Computed values

| Compound | Symmetry | Case | Functional | Remark | Result | observed |
|---|---|---|---|---|---|---|
| L10 CoPt | P4/mmm | -1% uniaxial strain along [001] | SevenNet-l3i5 (machine-learned potential) | - | lowest optical phonon frequency at Γ (imaginary shown as negative) 137.1 cm^-1 | - |
| LiTiPtIn | F-43m | - | HSE06 | - | computed bandgap energy 1.37 eV | - |
| orthorhombic hafnium germanate (HfGeO4) | Cmmm | +1% biaxial strain in the (001) plane | DD-r2SCANH | - | computed E_g (direct) 4.150 eV | - |
| fluorite-type platinum dialuminide | Fm-3m | -3.6% uniaxial strain along [001] | HSE06 | - | V/N 17.0 Å³/atom | unstrained PtAl2 (Fm-3m): volume = 17.20 Å³/atom (diffraction) |
| rhombohedral Al8Nb3Y | R3m | - | MACE-MPA-0 (machine-learned potential) | - | single-crystal elastic constant C44 83.05 GPa; isotropic Poisson ratio (VRH) 0.262; isotropic aggregate V_P 7.378 km/s; transverse sound velocity v_t of the polycrystalline aggregate 4.189 km/s; Debye temperature Θ_D from the average sound velocity 539.5 K | - |
| trigonal Br3Cs2K | P-3m1 | - | rSCAN | doubtful: it includes the strain energy of another functional's geometry | E_form -2.05 eV atom⁻¹ | - |
| tetragonal Ag4EuMg2Sr5 | I4/mmm | - | SevenNet-l3i5 (machine-learned potential) | without LO-TO splitting | highest phonon wavenumber at q = 0 (without LO–TO splitting) 144 cm^-1 | - |
| MgNiCuZn | F-43m | at 5 GPa | LDA | without LO-TO splitting | highest phonon wavenumber at q = 0 (without LO–TO splitting) 347 cm^-1 | - |
| tetragonal Cl4I2K2Te | I4/m | - | PBEsol | - | ε(0) 8.8 | - |
| orthorhombic Pb4SnTe5 | Immm | - | r²SCAN | - | E_form -0.46 eV atom⁻¹ | - |
| trigonal Al2InN3 | P3m1 | at 4.5 GPa | PBEsol | - | computed E_g (direct) 1.194 eV | - |
| monoclinic Pd5Sn | C2 | - | r²SCAN | - | ρ 11.52 g/cm3; average nearest-neighbor distance 2.790 angstrom; cell parameter a 8.379 angstrom; unit-cell edge length b 4.838 angstrom; cell parameter along the c axis 5.403 angstrom; lattice angle β of the conventional cell 121.1 deg | - |
| tetragonal S4SnZr | I-4 | - | PBEsol | - | ε(0) 10.3 | - |
| rhombohedral COZr2 | R-3m | -0.5% uniaxial strain along [0001] | HSE06 | - | density of states within about 0.2 eV of the Fermi energy 0.230 states/eV per atom; mean Fermi velocity ⟨v_F⟩ 7.574 10⁵ m/s; strain energy E_s 0.321 meV/atom; uniaxial stress (tension positive) -1.511 GPa | - |
| tetragonal CoFeP2Sr | I-4m2 | - | rMS-RPBEl | - | density of states within about 0.2 eV of the Fermi energy 0.371 states/eV per atom | - |
| tetragonal AuIrSr4 | P4/mmm | - | r2SCAN-L | doubtful: it includes the strain energy of another functional's geometry | E_form -0.41 eV atom⁻¹ | - |
| tetragonal Br4In2Se | I4/mmm | - | r²SCAN | - | lowest optical phonon frequency at Γ (imaginary shown as negative) 24.87 cm^-1 | - |
| trigonal I6LiRbTe | P312 | - | PBEsol | - | lowest optical phonon frequency at Γ (imaginary shown as negative) 18.93 cm^-1; orientationally averaged electronic relative permittivity ε_r,∞ 4.821; static refractive index n(0) averaged over directions 2.196; birefringence (n_e − n_o) -0.403 | - |
| cubic AsF6NaRb2 | Fm-3m | - | PBEsol | without LO-TO splitting | highest phonon wavenumber at q = 0 (without LO–TO splitting) 479 cm^-1 | - |
| alpha-PbO2-type tin(IV) oxide | Pbcn | - | rev-vdW-DF2 | - | computed bandgap energy 0.70 eV | SnO2 (Pbcn): band gap = 3.74 eV (film, optical transmission) |
| monoclinic B2Cu2S3Se | C2 | -1% biaxial strain in the (001) plane | r²SCAN | - | lowest optical phonon frequency at Γ (imaginary shown as negative) 87.24 cm^-1; orientationally averaged electronic relative permittivity ε_r,∞ 8.120; static refractive index n(0) averaged over directions 2.850 | - |
| cubic CdH6Sr2 | Fm-3m | on the lattice of Ba2CdH6 | TM | - | computed bandgap energy 1.38 eV | - |
| monoclinic GaMg2Pt2 | C2/m | - | SG4 | - | density of states within about 0.4 eV of the Fermi energy 0.320 states/eV per atom | - |
| rhombohedral AlGaN2 | R3m | +0.5% uniaxial strain along [11-20] | PBEsol | - | V/N 11.0 Å³/atom | - |
| tetragonal strontium gallium tantalate (Sr2GaTaO6) | I4/m | - | r²SCAN | - | E_form -3.05 eV atom⁻¹ | - |
| trigonal GePb2Sn | P3m1 | -0.8% biaxial strain in the (0001) plane | PET-OMat-S (machine-learned potential) | - | strain energy E_s 0.952 meV/atom; average in-plane stress (σ_xx + σ_yy)/2 (tensile > 0) -0.519 GPa | - |
| rhombohedral C2MoV2 | R-3m | - | r2SCAN+rVV10+SOC | - | density of states within about 0.2 eV of the Fermi energy 0.714 states/eV per atom | - |
| NbNiAl2 | Pmmn | - | PBEsol | - | electron-phonon resistivity at 300 K 76.0 uOhm cm | - |
| monoclinic ClHNa2O | P2_1/m | - | r2SCAN+D3(BJ) | - | effective mass of electrons 0.44 m_0 | - |
| rhombohedral Al2B5N6P | R3m | +1.5% biaxial strain in the (0001) plane | PBEsol | - | density of states within about 0.4 eV of the Fermi energy 0.040 states/eV per atom; strain energy E_s 5.569 meV/atom; average in-plane stress (σ_xx + σ_yy)/2 (tensile > 0) 7.470 GPa | - |
| hexagonal AsBaRb | P6_3/mmc | - | r²SCAN | - | V/N 34.8 Å³/atom | - |
| monoclinic Ag3AsS2Te2 | C2 | - | r2SCAN+SOC | doubtful: it includes the strain energy of another functional's geometry | E_form -0.08 eV atom⁻¹ | - |